Calculated properties

When AlH3 (R-3c) (-0.75% biaxial strain in the (0001) plane) is calculated with HSE06@PBE, the theoretical E_gap is 3.6 eV. Experimentally, unstrained AlH3 (R-3c) has an optical gap of 3.72 eV (powder, UV-vis diffuse reflectance absorption edge).